When unstrained AgInO2 (3-layer polytype, R-3m) is measured, the smallest direct gap is 3.0 eV (powder, diffuse reflectance). Within GW (G₀W₀@r2SCAN), delafossite AgInO<sub>2</sub> (uniaxially strained by +2.4% along [1-100], zero transverse strain) is found to have a calculated lowest direct bandgap of 2.414 eV. ScYN2 (P4/nmm) was studied in rSCAN, where its calculated lowest direct bandgap equals 0.450 eV.